Simulation summary

| compound | symmetry | system | method | remark | formation energy [eV per atom] | experiment |
|---|---|---|---|---|---|---|
| In3PAsSb | Cm | - | PBEsol | - | -0.14 | - |
| Sn2CGe | R3m | - | HSE06 | - | 0.69 | - |
| Cu2SiS3 | Imm2 | - | r2SCAN+rVV10 | - | -0.60 | - |
| TlInBi2S4 | R-3m | 2 + 2 superlattice | r2SCAN+rVV10+SOC | - | -0.44 | - |
| Rh2MgYGe2 | P-3m1 | - | HSE06 | - | -0.94 | - |
| InAl2BNP3 | Cm | - | LDA | doubtful: it includes the strain energy of another functional's geometry | -0.38 | - |
| NiZnTe | F-43m | - | r2SCAN | - | -0.19 | - |
| CuSn4 | Ccce | - | N12 | - | -0.10 | - |
| Rb2LiBiCl6 | Fm-3m | - | r2SCAN | - | -1.81 | - |
| Cu2AgSr | R-3m | - | r2SCAN | - | -0.05 | - |
| KRbLaBiSe4 | P2/m | - | vdW-DF3-opt1 | - | -1.33 | - |
| NaLiTe | P-62m | - | r2SCAN | - | -1.17 | - |
| AlGaN2 | R3m | - | RPA@r2SCAN | - | -1.11 | - |
| beta-yttrium trialuminide | R-3m | - | vdW-DF-cx | - | -0.47 | YAl3 (P63/mmc): formation enthalpy -185.6 kJ/mol (Calvet calorimetry) |
| Sc2PAs | R-3m | - | r2SCAN-L | - | -1.57 | - |
| BiCu3Te4 | C2/m | - | HSE06 | - | -0.06 | - |